Simulation summary

When monoclinic WHfO4 (tungsten hafnium oxide) (space group P2_1/c, #14) is calculated with GGA-PBEsol, the V/N is 11.8 Å³/atom. We ran MACE-MPA-0 (machine-learned potential) on rhombohedral MgCd4O5 (magnesium cadmium oxide) (space group R3m, #160) and found that its GH is 20.73 GPa, its Hill Young's modulus EH is 57.84 GPa, its elastic constant C11 is 120.4 GPa, its elastic constant C12 is 67.91 GPa, its elastic constant C13 is 73.59 GPa and its elastic constant C33 is 165.7 GPa. We ran GLLB-SC on monoclinic YSc2GaN4 (yttrium scandium gallium nitride) (space group Cm, #8) (at 16 GPa) and found that its conduction-band effective mass is 0.36 m_e. We ran Tersoff (force field) on orthorhombic SiGe (space group Imm2, #44) (uniaxially strained by -0.8% along [100]) and found that its V/N is 21.2 Å³/atom. When rhombohedral MgAg intermetallic (space group R-3m, #166) (biaxially strained by -3% in the (0001) plane) is calculated with SevenNet-l3i5 (machine-learned potential), the V/N is 18.4 Å³/atom. When unstrained MgAg (Pm-3m) is measured, the volume is 18.00 Å³/atom (diffraction). When fluorite-type AuGa2 is calculated with PW91+SOC, the density of electronic states g(E) within roughly 0.2 eV on either side of the Fermi level is 0.334 states/eV per atom and the average Fermi velocity is 10.55 10⁵ m/s. When orthorhombic AlBNAs (space group Pmm2, #25) is calculated with GGA-PBEsol, the formation energy is -0.27 eV per atom. When rhombohedral AsSb3Se2Te4 (space group R3m, #160) is calculated with PBE+D3(BJ), the density is 6.493 g/cm^3, the average nearest-neighbour interatomic distance is 2.912 Å, the a is 4.135 Å, the cell length c is 57.43 Å and the As-site bond length averaged over the 6 nearest neighbours is 2.846 Å. We ran AM05 on orthorhombic FeCo2Pt intermetallic (space group Pmm2, #25) (under uniaxial strain of +2.4% in the [010] direction, other dimensions fixed) and found that its calculated energy gap is 0.00 eV. We ran r2SCAN meta-GGA on orthorhombic SnGeSi2O8 (space group Cmm2, #35) (biaxially strained by -3% in the (001) plane) and found that its conduction-band effective mass is 0.35 m_e. When monoclinic Ga2O3 is calculated with r2SCAN meta-GGA (remark: doubtful: it includes the strain energy of another functional's geometry), the formation energy is -2.11 eV per atom. Measurements on it find a formation enthalpy of -1080 kJ/mol. We ran AM05 on NbP (space group P-6m2) and found that its calculated energy gap is 0.00 eV. When NbP (I41md) is measured, the band gap is 0 eV (a metal, no gap). When trigonal PbSiN2 (space group P3m1, #156) (biaxially strained by +0.5% in the (0001) plane) is calculated with PBE+D3(BJ), the hole effective mass (harmonic mean over directions) is 0.450 m_e, the energy relative to the unstrained structure is 0.740 meV/atom and the mean in-plane stress (negative in compression) is 1.680 GPa. We ran GGA-PBEsol on orthorhombic Ta2O5 (tantalum oxide) (space group Cmmm, #65) (uniaxially strained by +0.8% along [100]) (remark: doubtful) and found that its conduction-band effective mass is 0.39 m_e. When cubic LiCaSn2 intermetallic (space group F-43m, #216) is calculated with RPBE (remark: without LO-TO splitting), the ω_max(Γ) is 230 cm-1. When tetragonal CoNi4Si10 (cobalt nickel silicide) (space group I4/m, #87) is calculated with GGA-PBEsol, the density of electronic states g(E) within roughly 0.4 eV on either side of the Fermi level is 0.233 states/eV per atom. When rhombohedral MoRe intermetallic (space group R-3m, #166) is calculated with PW91 (remark: doubtful: it includes the strain energy of another functional's geometry), the formation energy is 0.21 eV per atom. When Na5Cl4Br (space group R-3m) (+2.4% biaxial strain in the (0001) plane, other dimensions held) is calculated with GGA-PBEsol, the average nearest-neighbour interatomic distance is 2.866 Å, the shortest Na nearest-neighbour distance is 2.855 Å and the longest Na–X distance (X = first-shell neighbor) is 2.956 Å. When trigonal CuGaOTe (space group P3m1, #156) is calculated with GGA-PBEsol, the a is 3.560 Å, the cell length c is 6.610 Å, the density is 6.337 g/cm^3, the average nearest-neighbour interatomic distance is 2.156 Å, the shortest Te nearest-neighbour distance is 2.522 Å and the longest Te–X distance (X = first-shell neighbor) is 2.810 Å. We ran GGA-PBE on rhombohedral LaYAl2O6 (lanthanum yttrium aluminum oxide) (space group R32, #155) (biaxially strained by -2.4% in the (0001) plane) and found that its energy relative to the unstrained structure is 18.53 meV/atom and its mean in-plane stress (negative in compression) is -11.58 GPa. When tetragonal Na2Mg2CS (space group P4mm, #99) (biaxially strained by +0.75% in the (001) plane) is calculated with r2SCAN meta-GGA, the conduction-band effective mass is 0.21 m_e. We ran GGA-PBEsol on tetragonal BaMgMoWO8 (space group I-4, #82) (remark: doubtful) and found that its hole effective mass (harmonic mean over directions) is 1.879 m_e. When a nanosheet of Mo2SSe3 (isotropic in-plane strain of +0.8%) is calculated with r2SCAN meta-GGA, the energy relative to the unstrained structure is 1.675 meV/atom and the mean normal membrane stress (tension positive) is 1.185 N/m. When trigonal GaAl2N3 (gallium aluminum nitride) (space group P3m1, #156) is calculated with GGA-PBE, the V/N is 11.1 Å³/atom.